Computed values

Compound, Space group, System, Functional, Remark, Result, expt.
ZnBeO2, I-42d, -, AFQMC on the volume (with the RPA's size correction), -, bulk modulus by AFQMC 158 GPa; volume by AFQMC 9.07 Å³ per atom; correction by AFQMC to the volume 1.2 %, -
KFeP2O7, P21/c, -, r²SCAN+U, -, density 3.05 g/cm³; energy above competing phases -42 meV/atom, -
Gd3BiO3, C2/m, -, hybrid DFT (HSE06), -, calculated band gap 0.8 eV, -
Zr5Sn4(10-10) surface, P63/mcm, -, DFT (r2SCAN), -, work function 4.4 eV, -
Ti5NbC6, C2/m, -, DFT (r2SCAN), -, shear modulus 204 GPa; Young's modulus 490 GPa, -
La3BiO6, P21/m, -, DFT (r2SCAN), -, net magnetic moment 0.0 μB/atom, -
GaAl2P3, Cc, -, hybrid DFT (HSE06), -, calculated band gap 2.3 eV, -
BaMg3TiN4, Cm, -, AFQMC on the volume (with the RPA's size correction), -, bulk modulus by AFQMC 111.3 GPa; volume by AFQMC 13.99 Å³ per atom; correction by AFQMC to the volume 0.4 %, -
GaZrNbO6, P42nm, -, hybrid DFT (HSE06), -, calculated least direct gap 3.77 eV, -
Ag2Al2Te3S, C2, -, HSE06+D3, -, net magnetic moment 0.0 μB/atom, -
CrF3, R-3c, -, a study of an altermagnet's splitting in HSE06 (with r²SCAN+U's k-mesh correction), from a coarse k-mesh, mean altermagnetic splitting in HSE06 0.017 eV, -
TiGa2, I41/amd, "u: 5.1, double counting: fixed, bands: pbesol, kelvin: 600", "PBEsol+DMFT at 600 K with U = 5.1 eV and a fixed double counting, paramagnetic", -, "paramagnet's gap by DMFT 0.0 eV; mass enhancement by DMFT 1.19; electronic heat capacity coefficient γ by DMFT, per formula unit 2.5 mJ/(mol K²); paramagnet's largest lasting local moment along one axis by DMFT 0.10 μB; largest instantaneous local moment along one axis by DMFT 1.649 μB", -
Cu2ZnSiTeS3, Cm, -, hybrid DFT (HSE06), -, calculated least direct gap 1.94 eV; calculated band gap with spin-orbit coupling 1.87 eV, -
AgSn2Te3, Immm, -, DFT (r2SCAN), -, bulk modulus 51 GPa, -
Fe6Ge2Si, P-62m, -, DFT (r2SCAN), -, net magnetic moment 1.5 μB/atom, -
usovite (Ba2CaMgAl2F14), -, -, DD-RSH-CAM with spin-orbit coupling, -, calculated excess of the least direct gap over the band gap by DD-RSH-CAM 0.00 eV, -
praseodymium monosilicide, Pnma, -, DFT (r2SCAN), 4f moments left out, net magnetic moment 0.0 μB/atom, "saturation moment per atom 1.44 μB (FeB-type orthorhombic, single crystal, 2 K, isothermal magnetisation)"
Ca3GeN3, R-3, -, hybrid DFT (HSE06), -, calculated band gap 1.3 eV, -
gadolinium chromite, Pnma, -, r²SCAN+U, -, volume 11 Å³/atom, volume 11.13 Å³/atom (diffraction)
manganese pyroantimonate, C2/m, -, the RPA on the spins' coupling (on r²SCAN+U's orbitals), too small to rank the orders, lead of parallel spins by the RPA -2 meV per magnetic atom, -
Cu8Ag, I4/mmm, -, DFT (r2SCAN), -, volume 12 Å³/atom, -
SrReO4, I41/a, -, DFT (r2SCAN), -, density 6.31 g/cm³; energy above competing phases 5 meV/atom; cohesive energy 5.82 eV/atom, -
RbCu2Br3, Cmcm, -, derived from G0W0@HSE06, -, widening of HSE06's gap by G0W0 0.34 eV, -
Ti4AlSi7, I-4m2, -, DFT (r2SCAN), -, volume 14 Å³/atom, -